Computed values

r2SCAN meta-GGA run on tetragonal HfSnSi2O8 (space group I-4m2, tetragonal) finished: computed lowest direct bandgap = 3.333 eV
HSE06@PBE run on trigonal Al4TeSeS2 (space group P3m1, trigonal) finished: computed lowest direct bandgap = 1.984 eV
DFT (PBE) run on cubic cesium tin chloride (space group Pm-3m, cubic) finished: computed lowest direct bandgap = 0.996 eV [experiment: band gap 2.83 eV (cubic perovskite, powder, 300 K, UV-visible diffuse reflectance)]
r²SCAN+rVV10 run on tetragonal ZnSc2GeO6 (space group I4/m, tetragonal), using the ZnGa2GeO6 cell parameters finished: computed lowest direct bandgap = 2.986 eV
HSE06@PBE run on rhombohedral MgZnSn2O6 (space group R3, rhombohedral), at a pressure of 6 GPa finished: computed lowest direct bandgap = 4.151 eV
HSE06@PBE run on tetragonal sodium bismuth sulfide (NaBiS2) (space group I41/amd, tetragonal) finished: computed lowest direct bandgap = 1.232 eV [experiment: NaBiS2 (alloy, Fm-3m): band gap 1.4 eV (nanostructure, optical absorption)]
HSE06 hybrid DFT run on trigonal In2AlAs3 (space group P3m1, trigonal) finished: computed lowest direct bandgap = 0.766 eV
HSE06 hybrid DFT run on LiScCoH5 (space group P4/nmm), +3% biaxial strain in the (001) plane, other dimensions held (remark: doubtful: the step to a band edge, which was taken from another method's bands, may not hold here) finished: computed lowest direct bandgap = 1.240 eV